Computed values

ordered GeWS1.5Se2.5 [P3m1, trigonal] by r2SCAN+rVV10 => average volume per atom 20.7 Å3/atom
Sn3GeO4 [P2/c] by MACE-MPA-0 (machine-learned potential) => average volume per atom 17.8 Å3/atom
ordered Sc0.6In0.4N [Immm, orthorhombic], -1.5% isotropic strain within the (100) plane by PET-MAD-S 1.6 (machine-learned potential) => average volume per atom 11.6 Å3/atom
NbS2 (niobium disulphide), isolated sheet, in-plane uniaxial ε = +2%, ⊥ shortest lattice translation, other dimensions kept constant by PET-OMat-S (machine-learned potential) => ΔE vs. the undeformed cell 3.253 meV/atom, 2D uniaxial stress σ (positive in tension) 1.507 N/m
Fe4TiHf2Ge4 [Immm, orthorhombic] by MACE-MPA-0 (machine-learned potential) => lowest optical phonon frequency at Γ (imaginary shown as negative) 49.02 cm-1
ordered Ag2CdSi0.5Ge0.5S4 [Pm, monoclinic] by DFT (r2SCAN) => calculated E_gap 1.28 eV
SiO2 [Fd-3m], +1.5% uniaxial strain along [111] by Tersoff (force field) => average volume per atom 18.3 Å3/atom [measured: unstrained SiO2 (Fd-3m): volume = 15.04 Å³/atom (diffraction)]
CdCu2GeS3Se [Cm, monoclinic] by DFT-PBEsol => bulk elastic modulus 76 GPa
Al2PdFe2B2 [Cmmm, orthorhombic], -2.4% isotropic strain within the (001) plane by DFT-PBEsol (remark: doubtful) => ΔE vs. the undeformed cell 14.65 meV/atom
CuCsO [I4/mmm, tetragonal] by AM05 => calculated minimum direct band gap 0.997 eV
Cu2MnSiS3Se [Cm], on the lattice of Cu2CdSiS3Se by PBEsol+SOC => largest single-site spin moment (m_max) 4.225 μ_B, largest single-atom μ_orb (magnitude) 0.005 μ_B
Dy2O3 [P-3m1] by DFT (r2SCAN) => net magnetic moment μ 2.00 μ_B/atom
TiVO4 [Pmn21], on the lattice of VWO4 by TM => calculated E_gap 0.00 eV
YBr3 [P63/m], on the lattice of CeBr3 by PBEsol+SOC => me* 1.34 m₀
C14H12N2Se4 [P-1, triclinic] by rVV10 => E_form 0.02 eV atom⁻¹
Au3AgGe [C2/c, monoclinic] by DFT (r2SCAN) => average volume per atom 17.7 Å3/atom
RuInO4 [P21/c], +3% biaxial strain in the (001) plane by mBEEF (remark: doubtful: the average over energy may be far from the value at the Fermi level itself, and can even change the other way) => density of states N(E) averaged over approximately EF ± 0.4 eV 0.202 states/eV per atom
Ga5In2N5Sb2 [R3m, rhombohedral] by DFT-PBEsol => E_form -0.14 eV atom⁻¹
Sb2Te2Se [Immm, orthorhombic] by WC (remark: doubtful) => 589 nm refractive index 3.656
LiAlO2 (lithium aluminum oxide) [Cm, monoclinic] by DFT-PBEsol => E_form -2.67 eV atom⁻¹ [measured: LiAlO2 (P41212): formation enthalpy = -1190 kJ/mol (298 K, Kubaschewski's thermochemical tables)]
ordered Hf0.25Zr0.75Se3 [Cm, monoclinic], uniaxial strain ∥ [010]: +3% by r2SCAN+D3(BJ) => me* 0.40 m₀
K2TeI6 (potassium hexaiodotellurate) [R-3, rhombohedral] by optB88-vdW => average volume per atom 43.5 Å3/atom
MnB2 [P6/mmm], +2.4% uniaxial strain along [0001] by DFT (LDA) => net magnetic moment μ 0.00 μ_B/atom [measured: unstrained MnB2 (AlB2 type, P6/mmm): saturation moment per atom = 0.0833 μB (bulk magnetic measurements)]
MnLu6As2 [P-62m, hexagonal], lattice parameters set to Sc6MnAs2 values by DFT (r2SCAN) => average distance from each atom to its closest neighbor 2.775 angstrom, average Lu-site bond length (first coordination sphere) 3.064 angstrom
Ga2In2B4AsP7 [P1, triclinic], P1 configuration, 26% heteroatomic pairs by DFT (r2SCAN) (remark: doubtful: a label or description may not fit the structure that was computed) => total energy with respect to the P1 configuration with 32% unlike-atom pairs 11.49 meV/atom
C18H10Te2 [P21/c, monoclinic] by vdW-DF3-opt2 => average volume per atom 11.2 Å3/atom
Ni2ZnLu2 [Immm, orthorhombic], uniaxial strain ∥ [100]: -3% by DFT (r2SCAN) => distance from lutetium to the furthest atom in its first coordination sphere 3.418 angstrom, strain averaged over the two transverse directions 1.196 %
Sr4Al5Zn [Amm2] by DFT (r2SCAN) => average volume per atom 29.5 Å3/atom
Al3Rh4Ir2Ge3 [Pmmm, orthorhombic] by DFT-PBEsol => lowest optical phonon frequency at Γ (imaginary shown as negative) 43.06 cm-1
RuMoNb2 [P4/mmm, tetragonal] by DFT (LDA) (remark: doubtful) => average Fermi velocity 3.612 10⁵ m/s
Ba2Si3O8 (dibarium trisilicate) [P21, monoclinic] by DFT-PBEsol => lowest optical phonon frequency at Γ (imaginary shown as negative) 48.73 cm-1, average electronic part of the relative permittivity 2.876, long-wavelength refractive index n∞ averaged over polarisation directions 1.696 [measured: Ba2Si3O8 (P21/c): refractive index = 1.625 (at 589 nm, middle principal value)]
ErRbS2 [R-3m, rhombohedral], uniaxial strain ∥ [1-100]: -1% by hybrid DFT (HSE06) => net magnetic moment μ 0.75 μ_B/atom